Calculated properties

rev-vdW-DF2 run on FeOCl (space group Pmmn, No. 59), two-dimensional structure, 2L (remark: not the ground state) finished: net magnetic moment μ = 1.31 μB per atom
PBE+D3(BJ) run on In2Sb2S3Te3 (space group Cm, No. 8), two-dimensional structure, thickness 1 layer finished: cleavage energy = 0.37 J/m2
DFT-PBEsol run on Y3Sc4InN8 (yttrium scandium indium nitride) (space group Pm, No. 6) finished: calculated largest gap near E_F = 0.425 eV, calculated HOMO-LUMO energy gap ΔE_HL = 0.425 eV
BLYP run on TaSi2 (tantalum silicide) (space group I4/mmm, No. 139), (001) facet, slab thickness = 4.1 Å finished: workfunction = 4.04 eV [lab value: TaSi2 (P6222): work function = 4.71 eV (298 K)]
HSE06@PBE run on Cs2BrCl (space group R-3m), (11-20) surface, 7.5 Å film finished: ionisation energy = 6.12 eV
DFT-PBE run on Al3In (space group R-3m), under -1.5% of biaxial strain in the (111) plane finished: mean density of states in a window of roughly ±0.4 eV centred on E_F = 0.438 states/eV per atom
PET-OMat-S (machine-learned potential) run on intermetallic RuFe2Ni (110) surface (space group P4/mmm, No. 123), slab thickness = 4.2 Å finished: γ_surf = 2.06 J/m2
DFT (LDA) run on B2AsN (space group P-4m2) (remark: doubtful: so small a gap may close between the k-points) finished: calculated bandgap = 0.03 eV
MACE-MPA-0 (machine-learned potential) run on Ba2NbRuO6 (barium niobium ruthenium oxide) (space group Fm-3m, No. 225) finished: ΔH_f = -2.50 eV atom⁻¹
DFT-PBEsol run on WMo2 (space group Cmmm), (010) surface, 20.0 Å film finished: γ_surf = 3.35 J/m2
PBE0@PBE run on Ga2AlP2As (space group Imm2), (010) surface, 7.8 Å film finished: calculated bandgap = 2.51 eV
PBE+D3(BJ) run on As3P (space group R-3m, No. 166) finished: G_VRH = 43.17 GPa, Hill-averaged Young's modulus = 103.5 GPa, elastic stiffness constant C11 = 150.4 GPa, elastic stiffness constant C12 = 42.76 GPa, elastic stiffness constant C13 = 31.47 GPa, elastic stiffness constant C33 = 59.84 GPa
DFT-PBEsol run on CdZnTe2 (cadmium zinc telluride) (space group P-4m2, No. 115), Sb atom occupying a Cd lattice site (Sb_Cd), 1 out of 8 (remark: doubtful) finished: cell spin magnetic moment = 0.247 μ_B, highest spin magnetic moment among all atomic sites = 0.143 μ_B
DFT-PBEsol run on Ge2MoSiO6, two-dimensional structure finished: workfunction = 4.10 eV
DFT (LDA) run on InGa3SeS3 (space group P3m1), As substituting for Se, 1 in 4 (remark: doubtful) finished: cell spin magnetic moment = 0.335 μ_B, highest spin magnetic moment among all atomic sites = 0.078 μ_B
MACE-MPA-0 (machine-learned potential) run on InGaAl2O6 (space group Pm) finished: ΔH_f = -2.42 eV atom⁻¹
HSE06@PBE run on Pb2SeTe (110) surface (space group P4mm, No. 99), slab thickness = 9.5 Å finished: calculated lowest direct bandgap = 1.036 eV [lab value: bulk PbSe0.5Te0.5 (alloy, Fm-3m): band gap = 0.3 eV (300 K, optical gap)]
PET-OMAD-S (machine-learned potential) run on MgZn2S3 (magnesium zinc sulfide) (space group P3m1, No. 156), Ga atom occupying a Zn lattice site (Ga_Zn) (site 1 of 2), in-plane biaxial strain of +1%, (0001) orientation (pseudocubic {111}), 1-in-8 substitution finished: substitution energy E_sub = 1.13 eV
AM05 run on Ga6N5P (space group P3m1), neutral Li interstitial, 36-atom cell, from the pure elements (remark: doubtful: it includes the strain energy of another functional's geometry) finished: energy of formation = 1.38 eV
DFT-PBEsol run on WMoGe2 (tungsten molybdenum germanide) (space group P-3m1, No. 164), (10-10) facet, slab thickness = 8.2 Å finished: ⟨d_NN⟩ = 2.500 Å, slab thickness between the outermost nuclei = 7.222 Å, shortest nearest-neighbor distance = 2.457 Å
DFT-PBE run on B3 TiC (110) surface, slab thickness = 8.3 Å finished: ionisation energy = 3.40 eV
WC run on L10 CoPt (110) surface (space group P4/mmm, No. 123), slab thickness = 9.5 Å finished: calculated bandgap = 0.00 eV [lab value: bulk CoPt (phase not stated): band gap = 0 eV (metallic, no gap)]
AM05 run on Cd2Hg2SeTe3 (11-20) surface (space group P3m1, No. 156), slab thickness = 9.1 Å finished: ionisation energy = 5.31 eV
PET-OMAD-S (machine-learned potential) run on intermetallic PdZnAl4 (space group I422, No. 97) finished: wavenumber of the lowest-lying optical phonon at the Brillouin zone centre (negative if imaginary) = 92.96 1/cm